PET-OMat-S (machine-learned potential) gives monoclinic Ir5RhSi4 (#12) ((001) in-plane biaxial strain of +2.4%) an elastic strain energy of 25.16 meV per atom and a mean in-plane stress σ∥ (positive = tensile) of 11.23 GPa. r²SCAN predicts that LiPbF3 (R3m) has a ρ of 7.485 g/cm3, a mean nearest-neighbour (NN) spacing of 2.017 Å, an a-axis lattice constant of 5.505 Å, a c-axis lattice parameter of 6.876 Å and a mean distance between the lead site and the 3 closest atoms of 2.428 Å. r²SCAN predicts that tetragonal CaPt3B (#99) has an a-axis lattice constant of 3.990 Å, a c-axis lattice parameter of 4.933 Å, a ρ of 13.45 g/cm3 and a mean nearest-neighbour (NN) spacing of 2.265 Å. SevenNet-l3i5 (machine-learned potential) predicts that Ba2CaPbTe4 (P2/m) has a cell volume per atom of 39.0 Å^3/atom. HSE predicts that rhombohedral Ti4ZrMo3C4 (#160) has a near-Fermi-level density of states (DOS, window half-width ≈ 0.4 eV) of 0.614 states/eV per atom. Experimentally, In2S3 (R-3c) has a volume of 21.83 Å³/atom (diffraction). r2SCAN+rVV10 predicts that monoclinic In2S3 (#12) has a cell volume per atom of 22.8 Å^3/atom. r2SCAN+D3(BJ) predicts that Sn2O3 (C2/m) (-2% biaxial strain in the (001) plane) has an a-axis lattice constant of 14.28 Å, a b-axis length of 3.150 Å, a c-axis lattice parameter of 7.835 Å, a ρ of 6.220 g/cm3, a mean nearest-neighbour (NN) spacing of 2.064 Å and a minimum distance from O to its nearest neighbors of 2.037 Å. GGA-PBEsol predicts that monoclinic BaSr2CaTe4 (#10) (+1% equibiaxial strain in (100), other strain components zero) has a calculated energy band gap of 1.49 eV. r2SCANh gives rhombohedral HgCd3S4 (#160) a calculated energy band gap of 1.44 eV. PET-OMat-S (machine-learned potential) predicts that trigonal SnGe2Si5 (#156) has a lowest ω_opt(Γ) (< 0 if imaginary) of 25.24 cm⁻¹. GGA-PBEsol gives tetragonal NaBa2SbO (#123) (remark: without LO-TO splitting) a highest Γ-point phonon frequency of 237 cm⁻¹. HSE gives MgIn2GeN4 (I-42m) a Debye temperature derived from elastic moduli of 491.8 K. MACE-MPA-0+D3(BJ) (machine-learned potential) predicts that orthorhombic CsLiCu2Br4 (#23) has an incompressibility of 12 GPa. GGA-PBEsol predicts that TaNb3AsN3 (Pmm2) has a near-Fermi-level density of states (DOS, window half-width ≈ 0.2 eV) of 0.431 states/eV per atom, a Hill-averaged shear modulus GH of 107.8 GPa, a Hill Young's modulus EH of 284.6 GPa, a polycrystalline Poisson's ratio ν (Hill average) of 0.321, a polycrystalline longitudinal elastic wave velocity vl of 6.470 km/s and a transverse acoustic velocity vT in polycrystalline form of 3.325 km/s. WC predicts that rhombohedral MgCdHg3Te5 (#160) (remark: doubtful: it includes the strain energy of another functional's geometry) has a formation energy from the elements of -0.29 eV/atom. DFT-LDA gives rhombohedral Pb2Cd2S3Se (#166) an electron effective mass m* of 0.19 m_0. GGA-PBEsol predicts that rhombohedral NaCa2InCl6 (#146) has a formation energy from the elements of -2.00 eV/atom. HSE gives orthorhombic HfCoZn (#63) (-0.75% uniaxial strain parallel to [100]) a lowest ω_opt(Γ) (< 0 if imaginary) of 118.8 cm⁻¹. HSE predicts that orthorhombic GaAl2Sb3 (#44) has a calculated energy band gap of 1.41 eV. DSH predicts that CaBiS2Br (C2/m) has a calculated energy band gap of 3.18 eV. r²SCAN predicts that tetragonal HfIn2Zn (#119) (remark: without LO-TO splitting) has a highest Γ-point phonon frequency of 175 cm⁻¹. HSE gives monoclinic Sr2ThAg2S5 (#12) (remark: without LO-TO splitting) a highest Γ-point phonon frequency of 299 cm⁻¹. PET-OMAD-S (machine-learned potential) gives YTlS2 (C2/m) an incompressibility of 50 GPa. HSE predicts that tetragonal Pb4ZnS5 (#119) has a calculated energy band gap of 0.99 eV. GGA-PBEsol gives orthorhombic TiW (#35) a calculated energy band gap of 0.00 eV. vdW-DF3-opt1 gives tetragonal CsMg4As3 (#123) an electron effective mass m* of 0.34 m_0. PET-OMAD-S+D3(BJ) (machine-learned potential) predicts that tetragonal NaLiHgSiSe4 (#82) has a highest zone-center phonon frequency of the computed cell of 440.5 cm⁻¹. optB86b-vdW gives rhombohedral In2BiSe (#166) a formation energy from the elements of -0.17 eV/atom. SOGGA11 predicts that orthorhombic TiZr3N4 (#47) has a formation energy from the elements of -1.79 eV/atom. MACE-MPA-0+D3(BJ) (machine-learned potential) predicts that cubic LiScNiSn (#216) (remark: without LO-TO splitting) has a highest Γ-point phonon frequency of 437 cm⁻¹. rev-vdW-DF2 predicts that hexagonal InAg (#194) has a near-Fermi-level density of states (DOS, window half-width ≈ 0.2 eV) of 0.440 states/eV per atom and an average Fermi velocity of 10.44 10⁵ m/s. SevenNet-0 (machine-learned potential) predicts that cubic TiNbMn4 (#216) has a cell volume per atom of 13.0 Å^3/atom.